First-principles data

Q: What does r2SCAN+rVV10 give for GaInSb2Se4Te2 [Cm]?
A: The calculated band gap is 0.00 eV.

Q: What does PBEsol give for the (11-20) face of Cd2IP [P3m1] (thickness t = 6.5 Å)?
A: The electron affinity is 3.86 eV.

Task: estimate the PBE result for the (100) surface of LaPd2Sb2 [P4/nmm] (9.2 Å film) (remark: doubtful: it includes the strain energy of another functional's geometry).
Answer: surface energy 0.61 J/m²

Q: What does PET-OMat-S (machine-learned potential) give for CoNiCu [Imm2]?
A: The volume is 11.1 Å³ per atom.

Task: estimate the HSEsol result for the (101) face of InTe [I4/mcm] (thickness t = 8.1 Å).
Answer: electron affinity 3.96 eV

Task: estimate the PBEsol result for the (11-20) face of HfMoN2 [P-6m2] (thickness t = 7.3 Å).
Answer: surface energy 2.43 J/m²

Task: estimate the PBE0@PBE result for the (11-20) face of LaLuO3 [P3m1] (thickness t = 7.5 Å).
Answer: electron affinity 0.81 eV

Q: What does LDA give for a substitutional Sn impurity at the Zn site (site 2 of 2) in ordered Mg0.2Zn0.8O [I4/mmm] (1 of 20 replaced)?
A: The calculated gap between filled and empty levels is 0.739 eV.

Q: What does PET-MAD-S 1.6 (machine-learned potential) give for AgAu3In4N4I4 [C2]?
A: The bulk modulus is 57 GPa.

Task: estimate the PBEsol result for Al2GaInO6 [Pm].
Answer: volume 10.2 Å³ per atom

Task: estimate the SevenNet-0 (machine-learned potential) result for a neutral O vacancy in h-MgO [P63/mmc] (32-atom cell, O-rich).
Answer: defect formation energy 6.33 eV

Task: estimate the r2SCAN result for the (001) face of rutile O2Rh (thickness t = 7.7 Å).
Answer: work function 5.48 eV

Q: What does PBEsol give for a neutral Na vacancy in CsF6NaRbSc [F-43m] (calculated in a cell of 40 atoms)?
A: The mean outward shift of the defect site's first shell of neighbours is 0.038 Å and the largest shift of a host atom is 0.167 Å.

Q: What does r2SCAN+D3(BJ)-ATM give for the (10-10) face of AlCu2InO4 [P-3m1] (thickness t = 5.3 Å) (remark: doubtful: it includes the strain energy of another functional's geometry)?
A: The surface energy is 0.89 J/m².

Task: estimate the r2SCAN+D3(BJ)-ATM result for the (11-20) face of CFKO3Sr [P-6m2] (thickness t = 10.5 Å).
Answer: ionization potential 5.73 eV

Q: What does SCAN give for the (100) face of BaBiBrO2 [I4mm] (thickness t = 6.1 Å)?
A: The calculated smallest direct gap is 1.960 eV.

Q: What does r2SCAN give for MnSe [C2/m] (under +2% of biaxial strain in the (11-20) plane)?
A: The largest spin moment on one atom is 4.307 μB.

Q: What does r2SCAN+D3(BJ) give for an isolated sheet of MoSTe [P6_3mc] (thickness of 2 layers)?
A: The work function is 3.33 eV.

Q: What does PW91 give for the (11-20) face of ordered Hg0.5Zn0.5Se [P3m1] (thickness t = 8.3 Å)?
A: The calculated band gap is 1.29 eV.

Task: estimate the WC result for the (100) face of rutile O2Ti [P4_2/mnm] (thickness t = 6.9 Å).
Answer: electron affinity 5.61 eV
As measured, O2Ti (rutile, P42/mnm) has an electron affinity of 4 eV (single crystal, derived from Au barrier height, assuming effective mass 9 m0, Au Schottky barrier).

Task: estimate the rigid-ion Morse (force field) result for the (001) face of orthorhombic O3SnSr [Pnma] (thickness t = 11.6 Å) (remark: doubtful).
Answer: surface energy 1.71 J/m²

Task: estimate the r2SCAN result for a substitutional C impurity at the Ge site (site 3 of 3) in ordered Ge0.1875Si0.8125 [R3m] (1 of 6 replaced).
Answer: lattice constant a 7.653 Å, lattice constant c 18.72 Å, mean distance from the doped site to its 4 nearest neighbours 2.063 Å and change in volume per atom -3.779 %

Q: What does PET-OMat-S+D3(BJ) (machine-learned potential) give for wurtzite AlAs [P63mc]?
A: The volume is 22.8 Å³ per atom.
As measured, AlAs (F-43m) has a volume of 22.67 Å³/atom (diffraction).

Q: What does PBEsol give for Nb2CO2Se [P21]?
A: The shortest distance between two atoms is 1.896 Å.